Benchmark for Tl2SnS3 (C2/m)

Density. Calculations give 6.11 g/cm³ with r2SCAN meta-GGA and 6.36 g/cm³ with r2SCAN+rVV10. In the lab it is 6.34 g/cm³ (monoclinic).

Band gap. Calculations give 3.87 eV with CAM-B3LYP, on the r2SCAN+rVV10 structure, 0.91 eV with DFT (PBE), 1.31 eV with mBJ, on the r2SCAN+rVV10 structure, 1.71 eV with GLLB-SC, on the r2SCAN+rVV10 structure, 1.58 eV with HISS, on the r2SCAN+rVV10 structure, 0.75 eV with optB88-vdW, 1.14 eV with r2SCAN+D3, 1.74 eV with PBEsol-1/2, on the r2SCAN+rVV10 structure, 1.16 eV with HSE06 with spin-orbit coupling, on the r2SCAN+rVV10 structure, 1.20 eV with r2SCAN meta-GGA, 1.36 eV with DD-RSH-CAM with spin-orbit coupling, on the r2SCAN+rVV10 structure, 1.40 eV with HSE06 hybrid DFT, 1.55 eV with r2SCANh, on the r2SCAN+rVV10 structure and 0.54 eV with DFT (PBEsol). Experiment gives 1.44 eV (indirect).

Volume. Calculations give 26.66 Å³/atom with DFT (PBEsol), 34.76 Å³/atom with BLYP, 41.37 Å³/atom with revPBE, 28.02 Å³/atom with optB88-vdW, 26.2 Å³/atom with HSE06+D3, 29.08 Å³/atom with PBE0, 28.26 Å³/atom with r2SCAN meta-GGA, 27.56 Å³/atom with rev-vdW-DF2, 39.19 Å³/atom with RPBE, 29.63 Å³/atom with DFT (PBE), 25.26 Å³/atom with DFT-LDA, 31.36 Å³/atom with vdW-DF2, 27.34 Å³/atom with optB86b-vdW and 29.21 Å³/atom with HSE06 hybrid DFT. In the lab it is 27.15 Å³/atom (diffraction).